DFT (LDA) predicts that MgAg2 in Immm, #71 has a density of states within about 0.2 eV of the Fermi level of 0.294 states/eV per atom and a mean Fermi velocity of 12.32 10⁵ m/s.

SevenNet-l3i5 (machine-learned potential) predicts that Mg4YNbO8 in I-4, #82 has an energy of formation of -2.64 eV per atom.

optB88-vdW gives WMo3Te8 in P-6m2, #187 a bulk modulus of 37 GPa.

PET-OMat-S (machine-learned potential) predicts that In3PAsSb in P3m1, #156 has a shear modulus (Hill average) of 21.69 GPa, a Young's modulus (Hill average) of 56.05 GPa, an elastic constant C11 of 76.85 GPa, an elastic constant C12 of 29.71 GPa, an elastic constant C13 of 26.28 GPa and an elastic constant C33 of 86.54 GPa.

When GaN (P63mc) is measured, the volume is 11.52 Å³/atom (diffraction). DFT-r2SCAN predicts that zincblende gallium mononitride in F-43m, #216 has a volume of 11.4 Å³ per atom.

DFT-PBEsol predicts that WMo3 in Cmmm has a lattice constant a of 3.138 Å, a lattice constant b of 4.437 Å, a lattice constant c of 8.882 Å, a density of 12.66 g/cm³, a mean distance to the nearest neighbour of 2.714 Å and a shortest distance from W to its first shell of neighbours of 2.717 Å.

r2SCAN+rVV10 gives Li2Pd3SO8 in R-3m a volume of 10.8 Å³ per atom.

DFT-r2SCAN gives YTi2S4I in P4/mmm (remark: doubtful: it includes the strain energy of another functional's geometry) an energy of formation of -1.50 eV per atom.

As measured, Te (P3221) at ambient pressure has a volume of 33.77 Å³/atom (diffraction). DFT-PBEsol gives Te in P3121 (at 4 GPa) a volume of 29.1 Å³ per atom.

PBE+D3(BJ) gives Sn2W2S7Se in P3m1, #156 a density of 6.339 g/cm³, a mean distance to the nearest neighbour of 2.511 Å, a lattice constant a of 3.376 Å, a lattice constant c of 24.11 Å and a mean distance from the W site to its 6 nearest neighbours of 2.484 Å.

PBE+D3(BJ) predicts that PtPb2 in P31m has a volume of 24.9 Å³ per atom.

optB88-vdW gives PtNi6 in R-3m, #166 (ISPIN = 1) (remark: doubtful: it includes the strain energy of another functional's geometry) an energy relative to the ferromagnetic start of 55.32 meV per Ni atom.

HSE06@PBE gives Ga2PCl in Pmn2_1, #31 a theoretical band gap of 0.65 eV.

DFT-PBE predicts that Ag2AlGaTe4 in I-4, #82 has a lattice constant a of 6.408 Å, a lattice constant c of 12.29 Å, a density of 5.417 g/cm³ and a mean distance to the nearest neighbour of 2.700 Å.

Experiment gives PtS2 (P-3m1) a volume of 18.26 Å³/atom (diffraction). r2SCAN+rVV10 predicts that platinum disulphide in P-3m1, #164 (remark: doubtful: it relaxed to a cell whose proportions differ from the given one's by over 8%) has a volume of 18.7 Å³ per atom.

DFT-PBEsol predicts that Mo2F5 in C2/c (remark: not the ground state) has a highest zone-centre vibration of the computed cell of 559.4 cm⁻¹.

PET-OMat-S (machine-learned potential) gives Nb2W2Mo in I4/mmm, #139 a volume of 16.9 Å³ per atom.

DFT-r2SCAN predicts that ZrN in P63/mmc has a lowest optical phonon at the zone centre (negative if imaginary) of 174.4 cm⁻¹.

PET-OMAD-S (machine-learned potential) gives Li2TaNbO6 in P4/m, #83 a bulk modulus of 150 GPa.

Experiment gives unstrained HfO2 (phase not stated) a band gap of 5.9 eV. GW (G0W0@PBE) predicts that hafnium(IV) oxide in P4_2/nmc, #137 ((001) biaxial strain, ε = +2%) has a theoretical band gap of 5.72 eV.

r2SCAN+rVV10 gives CdHgPCl in Pmm2 (-2.4% biaxial strain in the (010) plane) (remark: doubtful) a hole mass (harmonic mean over directions) of 0.471 m_e.

DFT-r2SCAN gives cubic perovskite caesium calcium fluoride a Poisson's ratio (Hill average) of 0.264, a longitudinal speed of sound in a polycrystal of 4.857 km/s, a transverse speed of sound in a polycrystal of 2.752 km/s and an elastic Debye temperature of 344.6 K.

rev-vdW-DF2 gives Cd in I4/mmm a density of states within about 0.2 eV of the Fermi level of 0.312 states/eV per atom and a mean Fermi velocity of 14.04 10⁵ m/s.

HSE06@PBE gives In5AlP6 in Cm, #8 a theoretical band gap of 1.72 eV.